When monoclinic TaP2 [C2/m, No. 12] (on the lattice of MoP2) is calculated with DFT-PBEsol, the DOS within ~0.2 eV of E_F is 0.109 states/eV per atom. We ran DFT-PBE on rhombohedral GeSiCSn [R3m, No. 160] (remark: doubtful: it includes the strain energy of another functional's geometry) and found that its formation energy from the elements is 0.5 eV per atom. When SrCaO2 [Pnma] is calculated with r²SCAN+D3(BJ), the harmonic average of the effective mass of holes over crystal directions is 1.387 m0. When cubic NaKO [F-43m, No. 216] (at 15 GPa) is calculated with DFT-PBE, the cell volume per atom is 15 Å³ per atom. We ran DFT-PBEsol on LiPtIn2 [Fm-3m] and found that its cell volume per atom is 17 Å³ per atom. When orthorhombic NbTaN2 [Pmm2, No. 25] (at 5 GPa) is calculated with PET-OMat-S (machine-learned potential), the cell volume per atom is 11 Å³ per atom. We ran MACE-MPA-0+D3(BJ) (machine-learned potential) on rhombohedral Na2ClBr [R-3m, No. 166] (+1% biaxial strain in the (10-10) plane) and found that its cell volume per atom is 24 Å³ per atom. When trigonal Mg2HgSeTe2 [P3m1, No. 156] (+2.4% biaxial strain in the (0001) plane, other dimensions held) is calculated with PET-OMAD-S+D3(BJ) (machine-learned potential), the total energy per atom referenced to zero strain is 10.20 meV per atom and the average in-plane stress (tensile positive) is 2.151 GPa. We ran DFT-PBE on rhombohedral Al4NiCo3 [R3, No. 146] (-1.5% uniaxial strain along [11-20]) and found that its DOS within ~0.2 eV of E_F is 0.762 states/eV per atom, its total energy per atom referenced to zero strain is 1.549 meV per atom and its σ_uniaxial (tensile > 0) is -2.664 GPa. When AlB2-type TiB2 [P6/mmm, No. 191] is calculated with DFT-PBEsol, the formation energy from the elements is -1.1 eV per atom. As measured, it has a formation enthalpy of -72 kcal/mol (298 K). When orthorhombic TlCr2B2 [Pnnm, No. 58] is calculated with DFT-PBE, the magnetic moment is 0.0 μB/atom. When antiperovskite Co3MgC is calculated with DFT (LDA), the magnetic moment is 0.1 μB/atom. When rutile TiO2 [P42/mnm] (-1.2% biaxial strain in the (100) plane) is calculated with PET-OMAD-S (machine-learned potential), the total energy per atom referenced to zero strain is 2.817 meV per atom and the average in-plane stress (tensile positive) is -3.901 GPa. We ran PET-OMAD-S (machine-learned potential) on AuGa3 [Fm-3m] and found that its cell volume per atom is 17 Å³ per atom. We ran DFT-r2SCAN on OsSb2 [Pnnm] (+2% uniaxial strain along [100], other dimensions held) and found that its avg. NN distance r_NN is 2.660 Å, its shortest center-to-vertex distance in the Sb coordination polyhedron is 2.660 Å and its longest Sb–neighbour distance in the first coordination sphere is 3.242 Å. When L12 GaFe3 [Pm-3m, No. 221] (-0.75% biaxial strain in the (001) plane) is calculated with DFT-PBE, the DOS within ~0.2 eV of E_F is 0.499 states/eV per atom, the average v_F is 2.708 10⁵ m/s, the spin polarization around the Fermi energy is -13.63 % and the maximum local spin moment is 2.354 μ_B. In experiments on unstrained GaFe3 (Fm-3m), the ordered moment is 2.5 μB (for Fe). We ran DFT-PBEsol on tetragonal Sn3RhLa [I4mm, No. 107] and found that its cell volume per atom is 24 Å³ per atom. When Pb6SeTe5 [P2/m] (+3% shear strain between [100] and [001]) is calculated with DFT-PBE, the harmonic average of the effective mass of holes over crystal directions is 0.116 m0, the total energy per atom referenced to zero strain is 3.866 meV per atom and the shear stress τ is 1.207 GPa. We ran DFT-PBEsol on hexagonal Ga3N2P [P63mc, No. 186] (at 6 GPa) and found that its cell volume per atom is 13 Å³ per atom. When orthorhombic Pb2SbVO6 [Amm2, No. 38] (+0.75% biaxial strain in the (100) plane) is calculated with DFT-PBE, the total energy per atom referenced to zero strain is 0.297 meV per atom and the average in-plane stress (tensile positive) is 0.321 GPa. When Li7BiO6 [R3] (on the lattice of Li7TaO6) is calculated with DFT-PBEsol, the avg. NN distance r_NN is 1.877 Å and the Bi-site bond length averaged over the 6 nearest neighbours is 2.097 Å. When orthorhombic SnMgO2 [Imma, No. 74] is calculated with HSE06@PBE, the theoretical direct gap E_g,dir is 2.433 eV. When orthorhombic TiZrSi2 [Pmmn, No. 59] is calculated with PET-OMAD-S (machine-learned potential) (remark: without LO-TO splitting), the highest optical phonon frequency at Γ is 398 cm-1. When Mn2Ir3Au3 [P-4m2] is calculated with MACE-MPA-0 (machine-learned potential), the bulk modulus is 184 GPa. When rhombohedral HgCdSSe [R3m, No. 160] is calculated with DFT-PBEsol, the cell volume per atom is 27 Å³ per atom. We ran DFT-PBEsol on tetragonal Ni5PtCoFe [P4/mmm, No. 123] and found that its magnetic moment is 1.0 μB/atom. When CoRuAl2 [P4/mmm] (-3% uniaxial strain along [001]) is calculated with MACE-MPA-0 (machine-learned potential) (remark: without LO-TO splitting), the highest optical phonon frequency at Γ is 392 cm-1. When tetragonal GaCu2BTe4 [I-4, No. 82] is calculated with revPBE+D3(BJ), the theoretical band-gap energy is 0.8 eV. We ran HSE06@PBE on zircon-type ZrSiO4 (+1.5% biaxial strain in the (100) plane) and found that its theoretical band-gap energy is 6.6 eV. In the lab, unstrained ZrSiO4 (body-centred tetragonal, I41/amd) shows a band gap of 6.5 eV (approximate experimental value). When monoclinic Nb2V4N3 [C2/m, No. 12] is calculated with MACE-MPA-0 (machine-learned potential), the softest optical mode frequency at q = 0 (negative if unstable) is 115.3 cm-1. We ran DFT-r2SCAN on hexagonal ZnGeN2 [P-6m2, No. 187] (remark: doubtful: it includes the strain energy of another functional's geometry) and found that its formation energy from the elements is 0.7 eV per atom. When monoclinic Zn2MgO3 [C2/m, No. 12] (+1.6% uniaxial strain along [100]) is calculated with DFT-PBEsol, the theoretical direct gap E_g,dir is 1.624 eV. When Zn2MgO3 (alloy, P63mc) is measured, the band gap is 3.99 eV (film, optical transmission).